{"formula": "Sr₂Pd", "sg": "I4/mcm", "xc": "r2SCAN", "formation energy per atom [eV per atom]": -0.40}
{"formula": "chalcopyrite magnesium silicon arsenide", "case": "+1.8% [001]/[100] shear strain", "xc": "SCAN", "computed lowest direct band-gap energy E_dir [eV]": 1.466, "observed": "unstrained MgSiAs2 (I-42d): band gap 1.83 eV"}
{"formula": "Ti3InN", "sg": "Pm-3m", "xc": "r2SCAN+rVV10", "formation energy per atom [eV per atom]": -1.02}
{"formula": "RbCdAsBr₃Cl₃", "sg": "P1", "xc": "HSE06", "formation energy per atom [eV per atom]": -1.10}
{"formula": "B20 PtAl", "xc": "HISS", "DOS within ~0.2 eV of EF [states/eV per atom]": 0.148}
{"formula": "Ag₇Sn", "sg": "Fm3̄m", "case": "(111)-plane biaxial strain: +0.5%", "xc": "LDA", "volume per atom [Å^3/atom]": 16.8}
{"formula": "MgHgZn2Te4", "sg": "P3m1", "case": "-3% biaxial strain in the (0001) plane", "xc": "HSE06", "volume per atom [Å^3/atom]": 30.5}
{"formula": "PbBrI", "sg": "R-3m", "case": "at 2 GPa", "xc": "rVV10", "minimum optical phonon frequency ω_min at the Γ point (imaginary modes negative) [cm⁻¹]": 26.52}
{"formula": "InGaB₂P₄", "sg": "Amm2", "xc": "PET-MAD-S 1.6 (machine-learned potential)", "remark": "without LO-TO splitting", "highest optical phonon frequency at Γ [cm⁻¹]": 677}
{"formula": "HfZrAuZn", "sg": "P4mm", "xc": "PBEsol", "minimum optical phonon frequency ω_min at the Γ point (imaginary modes negative) [cm⁻¹]": 86.77}
{"formula": "Ta2W", "sg": "I4/mmm", "xc": "HSE06", "remark": "doubtful: it includes the strain energy of another functional's geometry", "formation energy per atom [eV per atom]": -0.09}
{"formula": "Sc₂AlGaN₄", "sg": "R3m", "xc": "vdW-DF3-opt1", "formation energy per atom [eV per atom]": -1.47}
{"formula": "ordered Ta₀.₅Nb₀.₅Au₅", "sg": "C2/m", "xc": "LDA", "remark": "doubtful: it includes the strain energy of another functional's geometry", "formation energy per atom [eV per atom]": 0.03}
{"formula": "KAuS", "sg": "Cmcm", "xc": "PBEsol", "minimum optical phonon frequency ω_min at the Γ point (imaginary modes negative) [cm⁻¹]": 40.79, "average κL at room temperature [W/m-K]": 0.914, "average κL at room temperature (isotopically pure) [W/m-K]": 0.915}
{"formula": "Al2P2Se5S", "sg": "Cm", "xc": "rVV10", "formation energy per atom [eV per atom]": -0.35}
{"formula": "ScVB₄", "sg": "Immm", "xc": "PBEsol", "B0 [GPa]": 243}
{"formula": "NaAgS", "sg": "P6₃/mmc", "xc": "PBEsol+D3(BJ)", "remark": "doubtful: it relaxed to a cell whose proportions differ from the given one's by over 8%", "computed VBM–CBM gap [eV]": 0.25}
{"formula": "YNiHgGe₂", "sg": "I4̄m2", "case": "(001) biaxial strain, ε∥ = +2.25%, ε⊥ = 0", "xc": "HISS", "remark": "without LO-TO splitting", "highest optical phonon frequency at Γ [cm⁻¹]": 274}
{"formula": "ScRhIr₂", "sg": "P4/mmm", "xc": "optB88-vdW", "DOS within ~0.2 eV of EF [states/eV per atom]": 0.989, "mean Fermi velocity ⟨vF⟩ [10⁵ m/s]": 4.057, "G_VRH [GPa]": 109.7, "VRH-averaged elastic modulus E [GPa]": 283.5, "elastic constant C11 [GPa]": 324.3, "elastic constant C12 [GPa]": 180.6}
{"formula": "RuCo₂Ni₂", "sg": "R3̄m", "xc": "LDA", "remark": "doubtful: it includes the strain energy of another functional's geometry", "formation energy per atom [eV per atom]": 0.14}
{"formula": "TiMo₂N", "sg": "P4/nmm", "xc": "r2SCAN", "formation energy per atom [eV per atom]": -0.87}
{"formula": "TiNi₂Si", "sg": "P6₃/mmc", "xc": "PET-OMat-S (machine-learned potential)", "minimum optical phonon frequency ω_min at the Γ point (imaginary modes negative) [cm⁻¹]": 119.3}
{"formula": "Ba2ScSbO6", "sg": "Fm-3m", "xc": "SevenNet-l3i5 (machine-learned potential)", "highest zone-center phonon frequency of the computed cell [cm⁻¹]": 700.2}
{"formula": "lanthanum disulphide", "sg": "C2/m", "xc": "HSE06+BSE", "index of refraction at 589 nm (excitons included)": 2.832}